Simulation summary

formula & space group & system & functional & remark & result & experiment \\
\hline
Zr$_{2}$Co$_{2}$Sn (101) surface & P4/mbm & 11.9 Å slab & HSE06 & - & DOS within ~0.2 eV of E$_{F}$ 0.403 states/eV per atom & - \\
Rh$_{2}$ZnGe & Fm-3m & neutral vacancy on the germanium sublattice, calculated in a cell of 32 atoms & PBEsol & - & DOS within ~0.4 eV of E$_{F}$ 0.263 states/eV per atom & - \\
In6NAs5 & P3m1 & neutral In-on-As antisite (site 5 of 5), 36-atom cell, from the pure elements & LDA & doubtful: it includes the strain energy of another functional's geometry & energy of formation 1.75 eV & - \\
GaAlO$_{3}$ & Cm & - & HISS & - & computed largest spacing between adjacent energy levels near the Fermi level 5.932 eV; computed electronic gap between occupied and empty levels 5.932 eV & GaAlO3 (alloy, R-3c): band gap = 6.45 eV (film, XPS energy-loss onset) \\
TiMo$_{3}$Ga$_{2}$C$_{2}$ & P3m1 & neutral vacancy on the gallium sublattice (next to 6 Ga and 6 Mo), calculated in a cell of 32 atoms & HSE06 & - & DOS within ~0.4 eV of E$_{F}$ 0.356 states/eV per atom & - \\
wurtzite aluminium arsenide (11-20) surface & P6$_{3}$mc & 18.0 Å slab & r2SCAN & - & E$_{vac}$ − E$_{VBM}$ 5.58 eV & AlAs (F-43m): ionisation energy = 6 eV \\
IrSb & P63/mmc & Pt substituting for Ir, 1 in 24 & HSE06 & - & substitution energy -0.47 eV & - \\
HfTi$_{4}$C$_{5}$ (110) surface & I4/mmm & 8.7 Å slab & r2SCAN & - & workfunction 4.33 eV & - \\
monoclinic Na₂US₃ & C2/m & (010) surface, t_film = 17.8 Å & r2SCAN & - & E$_{vac}$ − E$_{VBM}$ 4.01 eV & - \\
PbAt$_{2}$ & R-3m & sheet, layer number N = 1 & HISS+SOC & - & E$_{vac}$ − E$_{VBM}$ 5.89 eV & - \\
Ti$_{4}$NbGa$_{3}$ & I4/mmm & - & HSE06 & - & DOS within ~0.2 eV of E$_{F}$ 0.314 states/eV per atom & - \\
Ta$_{4}$ReWMn$_{2}$ & Pmm2 & - & HSE06 & - & incompressibility 264 GPa & - \\
hexagonal cesium trichlorovanadate(II) & P6$_{3}$/mmc & - & HSE06 & not the ground state & V/N 29.4 Å^3/atom & volume = 27.28 Å³/atom (diffraction) \\
Rb$_{2}$PdH$_{2}$ (001) surface & I4/mmm & 6.3 Å slab & AM05 & - & E$_{vac}$ − E$_{VBM}$ 1.52 eV & - \\
Hf$_{3}$ZrS$_{7}$Se & Pm & neutral vacancy on the sulfur sublattice (site 4 of 7), calculated in a cell of 24 atoms & MS1 & doubtful: the moment doesn't fit the electron count, so bands are partly filled on this k-mesh & computed largest spacing between adjacent energy levels near the Fermi level 0.278 eV; computed electronic gap between occupied and empty levels 0.000 eV & - \\
HfPd$_{2}$Cu (100) surface & I4/mmm & 5.9 Å slab & HISS+SOC & - & workfunction 4.20 eV & - \\
TiRu2RhAl2 & P4mm & - & r2SCAN & - & DOS within ~0.4 eV of E$_{F}$ 0.364 states/eV per atom & - \\
Al$_{4}$P$_{3}$As & I-42m & germanium on the aluminum site, substituted fraction x = 1/16 & LDA & - & computed largest spacing between adjacent energy levels near the Fermi level 1.125 eV; computed electronic gap between occupied and empty levels 0.000 eV & - \\
Cs$_{2}$MnCl$_{6}$ (110) surface & Fm-3m & 3.6 Å slab & r2SCAN & - & E$_{vac}$ − E$_{VBM}$ 6.93 eV & - \\
Ti$_{3}$Ag (100) surface & P4/nmm & 8.6 Å slab & PBEsol & - & DOS within ~0.2 eV of E$_{F}$ 1.176 states/eV per atom & - \\
CaTiF6 & C2/m & Y substituting for Ca, 1 in 4 & PBEsol & - & net magnetic moment of the simulation cell (spin only) 1 μB; largest single-site spin moment (m$_{max}$) 0.258 μB & - \\
Ba8CuGa2 & C2/m & - & PBEsol & - & DOS within ~0.4 eV of E$_{F}$ 1.007 states/eV per atom; shear modulus (VRH average) 8.71 GPa; Young's modulus E in the Hill approximation 21.99 GPa; Poisson's ratio ν$_{H}$ in the Hill approximation 0.262 & - \\
Sn$_{3}$SiO$_{8}$ & P3 & - & SevenNet-0 (machine-learned potential) & - & heat of formation -1.69 eV atom⁻¹ & - \\
Mg$_{4}$AgCu (100) surface & I422 & 16.2 Å slab & v2-sregTM & - & workfunction 3.62 eV & - \\